Simulation summary

Within r²SCAN+rVV10, Cs3Zr7BCl20 (R-3c, rhombohedral) is found to have a number of 5p electrons per cesium atom in filled states of 6.0, an occupied Cs 5p band center relative to the valence band maximum of -8.52 eV, a number of 4d electrons per zirconium atom in filled states of 2.7, a number of 2p electrons per boron atom in filled states of 2.5, an occupied B 2p band center relative to the valence band maximum of -1.98 eV and a number of 3p electrons per chlorine atom in filled states of 5.4. Sr3Pt4Ge4 (Immm, orthorhombic) was studied in r2SCAN, where its Im ε_inter at ħω = 3 eV equals 7.1 and its Im ε_inter at ħω = 5 eV equals 5.7. Within r²SCAN+rVV10, Ag2AuSnSe4 (I-42m, tetragonal) is found to have an incompressibility of 55 GPa. Within r²SCAN+rVV10 shifted to the HSE06 gap, CsRbAgP (P21/m, monoclinic) is found to have a calculated absorption edge offset above E_g of 0.21 eV, a direct optical absorption onset E_onset at 10 μm⁻¹ of 2.40 eV, an α at 589 nm (direct transitions only) of 1.6 per μm and an ideal solar cell efficiency for a 0.5 μm thick absorber with direct absorption only of 22.5 %. Within r²SCAN+rVV10, Rb2Zn2SnTe4 (C2/m, monoclinic) is found to have a ΔH_f of -0.74 eV/atom. Within r2SCAN, Cs3Re2SF10 (I4/mmm) is found to have a number of 5p electrons per cesium atom in filled states of 6.0, a barycentre of the filled part of the Cs 5p band referenced to the Fermi energy of -7.84 eV, a number of 5d electrons per rhenium atom in filled states of 4.5, a barycentre of the filled part of the Re 5d band referenced to the Fermi energy of -4.21 eV, a number of 3p electrons per sulfur atom in filled states of 4.3 and a barycentre of the filled part of the S 3p band referenced to the Fermi energy of -4.06 eV. Within r2SCAN, Ba3SrZn4 (P4/mmm, tetragonal) is found to have a second-order elastic constant C11 of 42.6 GPa, a second-order elastic constant C12 of 15.0 GPa, a second-order elastic constant C13 of 15.1 GPa, a second-order elastic constant C33 of 42.4 GPa, a second-order elastic constant C44 of 18.1 GPa and a second-order elastic constant C66 of 19.8 GPa. Within r2SCAN, BaMgGa2 (P21/m, monoclinic) is found to have a ΔH_f of -0.38 eV/atom. C22H42Si2 (P-1, triclinic) was studied in r²SCAN+rVV10, where its ΔH_f equals -0.11 eV/atom. Within r²SCAN+rVV10, PtSeS (R-3m, rhombohedral) is found to have an electron density-of-states effective mass of 1.7 m₀, a CB effective density of states at 300 K of 5.7e+19 per cm³, an energy of the next conduction band above the lowest one of 0.59 eV, an effective mass (holes) of 0.98 m₀, a m_dh* of 3.9 m₀ and an effective density of states in the valence band at 300 K of 2e+20 per cm³. strontium amide (I41/amd, tetragonal) was studied in HSE06, where its calculated bandgap energy equals 3.75 eV. Within HSE06, beta-Cu2HgI4 (I-42m) is found to have a calculated bandgap energy of 1.78 eV. In experiments on Cu2HgI4 (I-42m), the band gap is 1.96 eV (film, optical measurement).